{"formula": "trigonal Al₂GaNAs₂", "sg": "P3m1", "xc": "PBE", "cell volume per atom [Å³/atom]": 18.9}
{"formula": "Fe4Co", "sg": "Fmmm", "case": "+2% uniaxial strain along [010]", "xc": "PBE", "net magnetic moment μ [μB per atom]": 2.31}
{"formula": "tetragonal Ni₄PtFe₃", "sg": "P4/mmm", "case": "-0.5% [001] uniaxial strain", "xc": "PBEsol", "electronic density of states near the Fermi level (within about 0.2 eV) [states/eV per atom]": 0.764, "spin polarization around the Fermi energy [%]": -55.70, "largest single-site spin moment (m_max) [μB]": 2.797, "E_strained − E_unstrained [meV atom⁻¹]": 0.137, "uniaxial stress (+ tensile, − compressive) [GPa]": -0.783}
{"formula": "orthorhombic TaTlS₃", "sg": "Pnma", "case": "+0.75% [100] uniaxial strain", "xc": "PBE0@PBE", "calculated minimum direct energy gap [eV]": 1.953, "measured": "unstrained TaTlS3 (chain structure of edge-sharing double octahedra, Pnma): band gap = 0.78 eV (powder, optical measurement)"}
{"formula": "orthorhombic ordered In₀.₅Al₀.₅Sb", "sg": "Pmn2₁", "case": "(100) biaxial strain, ε_∥ = +1.5%, ε_⊥ = 0", "xc": "PBE", "E_strained − E_unstrained [meV atom⁻¹]": 4.261, "average in-plane stress (σ_xx + σ_yy)/2 (tensile > 0) [GPa]": 1.272}
{"formula": "trigonal Ga₂InP₃", "sg": "P3m1", "case": "in the unit cell of InGa₂As₃", "xc": "PBEsol", "second-order elastic constant C33 [GPa]": 107.8, "second-order elastic constant C44 [GPa]": 34.99, "ν_VRH": 0.151, "polycrystalline longitudinal elastic wave velocity v_l [km s⁻¹]": 4.875, "polycrystalline shear wave velocity [km s⁻¹]": 3.126, "θ_D from elastic constants [K]": 351.8}
{"formula": "trigonal ordered Cd₀.₅Zn₀.₅S", "sg": "P3m1", "case": "(0001) biaxial strain, ε_∥ = +2.4%, ε_⊥ = 0", "xc": "PET-OMat-S+D3(BJ) (machine-learned potential)", "E_strained − E_unstrained [meV atom⁻¹]": 10.70, "average in-plane stress (σ_xx + σ_yy)/2 (tensile > 0) [GPa]": 3.059}
{"formula": "cubic AlCoNi", "sg": "F4̄3m", "xc": "PBEsol", "electronic density of states near the Fermi level (within about 0.2 eV) [states/eV per atom]": 1.572, "mean Fermi velocity ⟨v_F⟩ [10⁵ m/s]": 1.638, "spin polarization around the Fermi energy [%]": -65.86, "largest single-site spin moment (m_max) [μB]": 0.708}